First-principles data

crystal & space group & case & theory & remark & result & observed \\
\hline
TaIrSi & Pnma & Hf substituting for Ta, 1 in 8 & r²SCAN & - & lattice constant a 6.408 Å; lattice parameter b 3.799 Å; c-axis lattice parameter 7.287 Å; average distance from the impurity site to the 15 nearest atoms 2.971 Å; atomic volume change ΔΩ/Ω$_0$ 0.781 % & - \\
Sc$_2$InAlC & P4/mmm, #123 & - & BEEF-vdW & - & ΔH$_f$ -0.47 eV/atom & - \\
Sc$_2$Ni$_2$O$_7$ & Fd$\bar{3}$m, #227 & - & HSE & - & lattice constant a 9.413 Å & - \\
delafossite CuGaO$_2$ & - & $\mathrm{Rh_{Cu}}$, 14.3% Rh & HSE & doubtful & calculated widest gap in the density of states around E$_F$ 1.012 eV & undoped CuGaO2 (R-3m): band gap 2.55 eV (powder, optical absorption) \\
LuScHfO$_5$ & Cmc2$_1$, #36 & neutral $\mathrm{Hf_{Sc}}$, 32-atom cell, from the pure elements & DFT-LDA & doubtful: it includes the strain energy of another functional's geometry & ΔE$_f$ 1.89 eV & - \\
Ti2AlC MAX phase & P63/mmc & O substituting for C, 1 in 8 & MS0 & doubtful: it includes the strain energy of another functional's geometry & substitutional energy -3.63 eV & - \\
Sr$_2$RhPt$_3$Si$_4$ & P$\bar{4}$m2, #115 & $\mathrm{Eu_{Sr}}$, 1 in 8 & GGA-PBEsol & - & density of states within about 0.4 eV of the Fermi energy 0.624 states/eV per atom; spin polarization near the Fermi level 25.39 %; total magnetic moment per cell 6.914 μB; maximum spin magnetic moment on a single atom 6.655 μB & - \\
Ba$_2$Zn$_2$GeSn & P$\bar{6}$m2, #187 & $\mathrm{Ga_{Sn}}$, 1 in 4 & DFT-LDA & doubtful: the average over energy may be far from the value at the Fermi level itself, and can even change the other way & density of states within about 0.4 eV of the Fermi energy 0.452 states/eV per atom & - \\